tetragonal CdIn2GeBi4 [I-42m, tetragonal]
functional: WC
computed Eg: 0.00 eV

monoclinic WMoV4Ti2Ge4 [Cm, monoclinic]
functional: HSE06
computed Eg: 0.00 eV

orthorhombic InAs [Cmcm, orthorhombic]
functional: HSE06
computed Eg: 0.00 eV
measured: InAs (zinc blende, F-43m): band gap = 0.42 eV

orthorhombic AgS2TaO7 [Cmcm, orthorhombic], (100) plane strained biaxially by +1.6%
functional: HSE06+D3(BJ)
computed Eg: 3.64 eV

orthorhombic MoV2O8 [Cmm2, orthorhombic], +2% equibiaxial strain in (010), other strain components zero
functional: GW (G0W0@r²SCAN)
computed Eg: 2.09 eV

cubic Cs2PoI6 [Fm-3m, cubic], (110) plane strained biaxially by +1.5%
functional: HSE12
computed Eg: 2.57 eV

hexagonal WO3 [P6/mmm, hexagonal], under +2.25% shear between [1-100] and [0001]
functional: GW (G0W0@PBEsol)
computed Eg: 1.34 eV
measured: WO3 (P6/mmm): band gap = 2.81 eV (nanostructure, UV-vis diffuse reflectance)

hexagonal In2Mo2C [P6_3/mmc, hexagonal], (0001) plane strained biaxially by +1%
functional: PBEsol+DMFT
computed Eg: 0.00 eV

trigonal Al3P2As [P3m1, trigonal], at 2 GPa
functional: GW (G0W0@LDA)
computed Eg: 1.82 eV

BaSr3SeTe3 [Amm2], +1% biaxial strain in the (010) plane
functional: mTASK
computed Eg: 3.56 eV

orthorhombic CdMgGe2O4 [Pmm2, orthorhombic]
functional: sX-LDA
computed Eg: 0.89 eV

rhombohedral Y4SeS2 [R-3m, rhombohedral]
functional: HSE06
computed Eg: 0.00 eV

rhombohedral MnAl4CuSe8 [R3m, rhombohedral]
functional: HSE06
computed Eg: 0.00 eV

triclinic C4H6N2O4 [P-1, triclinic], at 1 GPa
functional: HSE06+D3
computed Eg: 4.72 eV

orthorhombic AlCo8NbTi2 [Fmmm, orthorhombic], (001) plane strained biaxially by +2%
functional: HSE06
computed Eg: 0.00 eV

C8H6Se2 [P21/c]
functional: B1WC
computed Eg: 3.39 eV

orthorhombic ScCuBe2Te4 [Aem2, orthorhombic]
functional: r2SCAN
computed Eg: 1.20 eV

orthorhombic Al4GaN5 [Imm2, orthorhombic]
functional: DD-PBE0
computed Eg: 4.78 eV

monoclinic C7H4Cl2O [P2_1, monoclinic], (001) plane strained biaxially by -1.5%
functional: r²SCAN+D3(BJ)
computed Eg: 2.82 eV

tetragonal CSe2 [P4_2/mnm, tetragonal], at 3 GPa
functional: SOGGA
computed Eg: 1.44 eV

Ti2Nb4Ni9 [C2/m]
functional: HSE06
computed Eg: 0.00 eV

RuNb3CrN5 [Imm2]
functional: SCAN+rVV10
computed Eg: 0.00 eV

monoclinic C6H7NO3 [P2_1/m, monoclinic], at 6 GPa
functional: HLE17
computed Eg: 2.85 eV

SrAsH [R3m], -0.75% biaxial strain in the (0001) plane
functional: vdW-DF-cx
computed Eg: 0.58 eV